Computed values

alpha-AgGaO2, uniaxial strain ε = -1.5% along [1-100] by HSE06 -> calculated band gap Eg 2.0 eV [observed: unstrained AgGaO2 (R-3m): optical gap = 2.4 eV (powder, optical onset)]